Simulation summary

[DSH] AlIn3Si2S2 in C2: theoretical lowest direct band-gap energy E_dir = 1.633 eV
[MVS] B1 YN, +1% biaxial strain parallel to (001): theoretical lowest direct band-gap energy E_dir = 1.121 eV; vs observed: unstrained YN (Fm-3m): smallest direct gap = 1.45 eV (powder, optical absorption edge)
[HSE06+D3(BJ)] W3MoS5Se3 in P3m1, uniaxial [11-20] strain of +1.6%, laterally clamped: theoretical lowest direct band-gap energy E_dir = 1.607 eV, strain energy = 3.562 meV atom⁻¹, uniaxial stress σ (positive in tension) = 4.000 GPa
[HSE06 hybrid DFT] SnGe3Se3Te in Pm, -0.8% biaxial strain parallel to (001): theoretical lowest direct band-gap energy E_dir = 1.079 eV